First-principles data

- orthorhombic CaAu2Cd5 [Immm]: DFT-r2SCAN enthalpy of formation -0.34 eV atom⁻¹
- rhombohedral Fe3O2(O2)3 [R-3m]: DFT-HSE06 maximum atomic magnetic moment μ_max 3.92 μB, saturation magnetization 0.59 T, magnetic energy difference ΔE = E_other − EFM (lowest-energy other order) -153 meV per magnetic atom
- orthorhombic CsCu2Br3 [Cmcm]: GW (G₀W₀@HSE06) calculated band gap 3.54 eV [experiment: optical gap 3.89 eV (powder, photoluminescence excitation peak at room temperature)]
- monoclinic Cs2Mo3O10 [C2/c]: r²SCAN+U total magnetic moment per atom 0.00 Bohr magnetons per atom
- Fe2Co5 [C2/m], (112) surface: DFT-r2SCAN WF 4.88 eV
- Ti4Ni4Ge7 [I4/mmm], (411) surface, no spin: DFT-r2SCAN WF 4.66 eV
- Ruddlesden-Popper Sr3Mn2O7: r²SCAN+DMFT at 600 K, paramagnetic highest DMFT-calculated instantaneous local moment along the quantization axis 3.09 μB, maximum persistent local moment μ_loc (one Cartesian component, paramagnetic DMFT) 2.89 μB, DMFT spectral gap in the paramagnetic state 2.0 eV
- tetragonal Sr2GaNbO6 [I4/m]: DFT-r2SCAN total magnetic moment per atom 0.00 Bohr magnetons per atom
- rhombohedral La2Rh3Ga [R-3m]: DFT-r2SCAN enthalpy of formation -0.86 eV atom⁻¹
- tetragonal ScTi2Ga4 [I4/mmm], spin-paired calculation: DFT-r2SCAN enthalpy of formation -0.57 eV atom⁻¹
- double perovskite Ba2ScNbO6: DFT-HSE06 bulk modulus K at the HSE06 level 161.2 GPa, elastic shear modulus μ at the HSE06 level 101 GPa, HSE06 Young's modulus 251 GPa
- FeIr5 [Cmmm], (130) surface: r²SCAN+rVV10 surface energy 3.37 J m⁻²
- orthorhombic CON6 [Pnma]: r²SCAN+rVV10 density 1.82 g/cc, ΔE vs. competing phases 607 meV per atom, cohesive energy 4.60 eV atom⁻¹
- tetragonal TbTiSi [P4/nmm], (001) surface: DFT-r2SCAN surface energy 0.80 J m⁻²
- tetragonal Li2CaGeO4 [I-42m]: G₀W₀@r²SCAN calculated minimum direct gap minus fundamental gap from G0W0, excluding exciton binding 0.05 eV
- MgGa2SnN4 [I-42m], (111) surface: DFT-r2SCAN (remark: may be polar) surface energy 1.89 J m⁻²